Cd₂SSe (P4/nmm) by r²SCAN+D4 (remark: doubtful: it includes the strain energy of another functional's geometry) -> formation energy -0.70 eV atom⁻¹
TaVO₅ (Pmn2₁) by PBEsol -> volume 12.9 Å^3/atom; vs experiment: TaVO5 (Pnma): volume = 16.19 Å³/atom (diffraction)
AgPS₃ (110) surface (C2/m), 17.0 Å film by PBE -> computed direct band gap 1.572 eV
Cd₃ZnS₂Se₂ (P3m1), Ga incorporated on the Zn sublattice, 1 in 4 by r2SCAN -> a-axis lattice constant 4.179 angstrom, lattice parameter c 13.70 angstrom, average bond length at the dopant site (4 nearest neighbors) 2.559 angstrom, change in average atomic volume 1.110 %
Ti₃Co₃Si₂Ge (P6̄) by LDA -> computed band gap 0.00 eV
Sr2SbVO6 (Pm) by revPBE -> total magnetic moment per atom 0.07 μ_B/atom
InGaP₂ (112̄0) surface (P3m1), 6.1 Å film by PET-OMat-S (machine-learned potential) -> surface energy 0.57 J m⁻²
Y4BiSb3 (Pm-3m) by MACE-MPA-0 (machine-learned potential) -> G_VRH 34.14 GPa, Hill Young's modulus E_H 85.27 GPa, highest Gamma-point phonon wavenumber of the calculated cell 161.5 cm-1, excess enthalpy over a mechanical mixture of Fm3̄m YBi and Fm3̄m YSb 4.479 meV per atom, ν_H 0.249, longitudinal sound speed in the polycrystalline material 4.020 km s⁻¹
LiNO₂ (Imm2) by PBE -> formation energy -0.91 eV atom⁻¹; vs experiment: LiNO2 (phase not stated): formation enthalpy = -372.4 kJ/mol (298 K)
Zn₄TeSe₃ (P4̄3m) by PBEsol -> bulk modulus B_0 61 GPa
antifluorite rubidium sulfide (111) surface, 18.1 Å film by PBE+D4 -> electron affinity 0.99 eV
Ge2Si (C2/m), (100) surface, 12.0 Å film, hydrogen-capped by HSE06@PBE -> computed direct band gap 1.579 eV
Ti2HfCN2 (Imm2), (010) surface, 8.7 Å film by r2SCAN -> density of states N(E) averaged over approximately E_F ± 0.2 eV 0.298 states/eV per atom
Zn₃CdS₄ (P4̄3m) by HSE06@PBE -> computed band gap 2.94 eV; vs experiment: Cd0.25Zn0.75S (alloy, P63mc): band gap = 3.2 eV (film, optical absorption)
rutile GeO2 (P42/mnm), (001) surface, 7.2 Å film by PBEsol (remark: doubtful) -> shortest interatomic distance 1.807 angstrom
RuIr (112̄0) surface (P6̄m2), 6.8 Å film by PET-OMat-S (machine-learned potential) -> surface energy 3.07 J m⁻²
CdO (cadmium oxide) (Fm3̄m), (001) surface, 9.6 Å film by PBEsol (remark: doubtful: it includes the strain energy of another functional's geometry) -> surface energy 0.75 J m⁻²; vs experiment: CdO (Fm-3m): mean surface energy = 0.5 J/m² (rough surface enthalpy from heat of dissolution of powder, heat of solution calorimetry)
CdZn₅Se₅Te (Cm) by LDA -> formation energy -0.60 eV atom⁻¹
CsI, (001) film, about 8 Å thick, with Tl for the outermost Cs by LDA -> VBM depth below vacuum 6.03 eV
Pt3SeS5 (P3m1), Fe substituting for Pt (site 2 of 3), 8.33% Fe by rev-vdW-DF2 -> a-axis lattice constant 3.599 angstrom, lattice parameter c 14.60 angstrom, average bond length at the dopant site (6 nearest neighbors) 2.304 angstrom, change in average atomic volume -1.896 %
ScAl₃O₆ (R3) by r²SCAN0 -> computed band gap 8.38 eV
Sr₂LaTaAs₄ (100) surface (C2/m), 14.3 Å film by vdW-DF2 (remark: doubtful: it includes the strain energy of another functional's geometry) -> surface energy 1.21 J m⁻²
BaRu2P2 (I4/mmm), neutral P vacancy, 25-atom cell by r2SCAN -> density of states N(E) averaged over approximately E_F ± 0.4 eV 0.507 states/eV per atom
PdNi₃Si₄ (010) surface (P2₁/m), 8.5 Å film by PET-OMat-S (machine-learned potential) -> surface energy 1.52 J m⁻²
NaSbSeTe (112̄0) surface (R3m), 10.6 Å film by HSE06@PBE -> VBM depth below vacuum 4.80 eV
GeSi₅ (112̄0) surface (P3m1), 7.8 Å film, hydrogen-capped by r2SCAN -> electron affinity 3.41 eV
MgHgS₂ (P4̄m2) by PBEsol -> volume 23.9 Å^3/atom
Pd₂HgTe₃ (P3̄m1) by PET-OMat-S (machine-learned potential) -> bulk modulus B_0 47 GPa
Mg2SnSiN4 (I-4), (100) surface, 4.7 Å film by PET-MAD-S 1.6+D3(BJ) (machine-learned potential) -> surface energy 1.93 J m⁻²
PtSe2, sheet by HSE03 -> electron affinity 4.22 eV
HfSnO₄ (010) surface (P2₁/c), 4.8 Å film by PBEsol -> VBM depth below vacuum 7.77 eV
ScAlO₃ (scandium aluminate) (R3c) by rigid-ion Morse (force field) -> bulk modulus B_0 211 GPa; vs experiment: ScAlO3 (orthorhombic perovskite, Pnma): bulk modulus = 218 GPa (298 K)